PET-OMat-S (machine-learned potential) run on CaRhP [P63/mmc] finished: volume = 20 Å³/atom
HSE06 run on Ba2Pd2SiGe5 [Amm2] finished: volume = 21 Å³/atom
MACE-MPA-0 (machine-learned potential) run on monoclinic PtCaBaO3 [C2/m] finished: volume = 16 Å³/atom
PBEsol run on SiGeO4 [P2221], 2 + 2 superlattice finished: volume = 15 Å³/atom
PET-MAD-S 1.6 (machine-learned potential) run on LuScAl4S8 [C2/m] finished: volume = 20 Å³/atom
PBEsol run on rhombohedral Ge3SnTe4 [R-3m] finished: volume = 27 Å³/atom
r²SCAN+SOC run on trigonal ZrCu2P2 [P-3m1], +1.5% uniaxial strain along [0001] finished: volume = 16 Å³/atom
PET-OMat-S (machine-learned potential) run on LaO2 [Immm] finished: volume = 17 Å³/atom
r2SCAN run on hexagonal Zn3Pt2Sc [P6/mmm] finished: volume = 16 Å³/atom
PBEsol run on trigonal AlScYN3 [P3m1], +1% uniaxial strain along [0001] finished: volume = 11 Å³/atom
LDA run on tetragonal AlInP2 [I-42d], -3% biaxial strain in the (001) plane finished: volume = 22 Å³/atom
r2SCAN run on rhombohedral GaCo3Mg2 [R-3m] finished: volume = 14 Å³/atom
HSE06 run on trigonal ZnNaRbF6 [P312] finished: volume = 18 Å³/atom
LDA run on Cu2Ag2SnSb [P4mm] finished: volume = 17 Å³/atom
PBEsol run on monoclinic Cu2MgSiTe3Se [Cm] finished: volume = 26 Å³/atom
r2SCAN run on tetragonal Zn4SSe2Te [P4/mmm] finished: volume = 20 Å³/atom
GFN1-xTB (tight binding) run on InAl2As3 [I-4m2] (remark: doubtful: it relaxed to a cell whose proportions differ from the given one's by over 8%) finished: volume = 23 Å³/atom
HSEsol run on tetragonal Al2Ru [I4/mmm], -0.75% uniaxial strain along [110] finished: volume = 13 Å³/atom
HSE06 run on monoclinic Hg2As3P [Pc] finished: volume = 26 Å³/atom
r2SCAN run on KInSe [Cmcm] (remark: doubtful) finished: volume = 29 Å³/atom
WC run on CuF3 [R-3c], -1.2% biaxial strain in the (10-10) plane finished: volume = 11 Å³/atom
PBEsol run on orthorhombic Ga2AlNAs2 [Imm2], +2.25% uniaxial strain along [100] finished: volume = 18 Å³/atom
SCAN+rVV10 run on trigonal V2Cu2MgBaO8 [P-3] finished: volume = 12 Å³/atom
PBEsol run on trigonal SrCd2As2 [P-3m1] finished: volume = 25 Å³/atom
MACE-MPA-0 (machine-learned potential) run on tetragonal AlYSc2N4 [P4mm] finished: volume = 12 Å³/atom
LDA run on orthorhombic Pb2Sb2O4BrCl [Amm2] finished: volume = 18 Å³/atom
PBEsol run on tetragonal ZnCaSSe [P-4m2] finished: volume = 26 Å³/atom
PBEsol run on KNa2Sb [Fm-3m], +0.8% biaxial strain in the (001) plane finished: volume = 29 Å³/atom
rVV10 run on WMo3SSe7 [P3m1], at 3 GPa finished: volume = 20 Å³/atom
HSE06+D3(BJ) run on NbS2Cl2 [C2/m] finished: volume = 20 Å³/atom [lab value: volume 21.90 Å³/atom (diffraction)]
PET-OMat-S (machine-learned potential) run on trigonal Al4NP2Sb [P3m1] finished: volume = 20 Å³/atom
r2SCAN run on monoclinic MgCaBa2C4O12 [Pm] finished: volume = 13 Å³/atom